DFT results

Experimentally, SrPd2P2 (I4/mmm) has a volume of 17.48 Å³/atom (diffraction). orthorhombic SrPd2P2 (Fmmm) was studied in PET-OMAD-S (machine-learned potential), where its V/N equals 17 Å^3/atom.
When La (Fm-3m) is measured, the volume is 37.13 Å³/atom (diffraction). Within DFT (PBEsol), fcc La (Fm-3m) is found to have a V/N of 34 Å^3/atom.
Within DFT (LDA), trigonal ordered In0.5Al0.5N (P3m1) is found to have a V/N of 13 Å^3/atom.
When Sc (P63/mmc) is measured, the volume is 25.00 Å³/atom (diffraction). Within DFT (PBE), hcp Sc is found to have a V/N of 25 Å^3/atom.
tetragonal Ga2AlP2N (I-4m2) was studied in DFT (PBEsol), where its V/N equals 17 Å^3/atom.
Within PET-OMAD-S (machine-learned potential), tetragonal TaNbN (P4/nmm) is found to have a V/N of 13 Å^3/atom.
As measured, BP (F-43m) has a volume of 11.77 Å³/atom (diffraction). wurtzite BP was studied in DFT (r2SCAN), where its V/N equals 12 Å^3/atom.
tetragonal LuTiH4 (P4/mmm) was studied in DFT (PBE), where its V/N equals 9 Å^3/atom.
Experimentally, In (I4/mmm) has a volume of 26.02 Å³/atom (diffraction). tetragonal In (I4/mmm) was studied in PET-OMAD-S (machine-learned potential) (remark: doubtful), where its V/N equals 26 Å^3/atom.
Experimentally, Ge (Fd-3m) at ambient pressure has a volume of 22.63 Å³/atom (298 K, diffraction). diamond-cubic Ge (Fd-3m) (at 6 GPa) was studied in Tersoff (force field), where its V/N equals 21 Å^3/atom.
Experiment gives CaMgC2O6 (R-3) at ambient pressure a volume of 10.67 Å³/atom (297 K, diffraction). Within DFT (PBEsol), dolomite CaMgC2O6 (R-3) (at 9 GPa) is found to have a V/N of 10 Å^3/atom.
hexagonal TiWN2 (P-6m2) was studied in DFT (PBEsol), where its V/N equals 10 Å^3/atom.